According to r²SCAN, trigonal Pb$_{2}$Zn$_{2}$SSe$_{3}$ (space group P3m1) has an atomic volume of 28.8 Å³/atom.
At the r2SCAN+rVV10 level, PtZrVTe6 (space group Cm) (remark: doubtful) shows an atomic volume of 28.3 Å³/atom.
At the PBEsol level, triclinic CsRbLi$_{2}$SnO$_{4}$ (space group P$\bar{1}$) shows an atomic volume of 16.8 Å³/atom.
When TiS3 (P21/m) is measured, the volume is 18.12 Å³/atom (293 K, diffraction). According to r2SCAN+D3(BJ), TiS3 (space group Cmcm) has an atomic volume of 18.7 Å³/atom.
At the MACE-MPA-0 (machine-learned potential) level, rhombohedral Cd$_{4}$HgSe$_{2}$Te$_{3}$ (space group R3m) (uniaxially strained by +2.4% along [11$\bar{2}$0]) shows an atomic volume of 34.4 Å³/atom.
At the r²SCAN level, CdGa4Bi4Se (space group R3m) shows an atomic volume of 31.5 Å³/atom.
According to r²SCAN, rhombohedral Cu$_{2}$NbVO$_{6}$ (space group R3) (uniaxially strained by -4.5% along [0001]) has an atomic volume of 10.3 Å³/atom.
Experimentally, CdS (F-43m) has a volume of 24.81 Å³/atom (diffraction). According to SevenNet-l3i5 (machine-learned potential), hexagonal CdS (space group P6$_{3}$mc) (starting from the P63mc structure) has an atomic volume of 26.2 Å³/atom.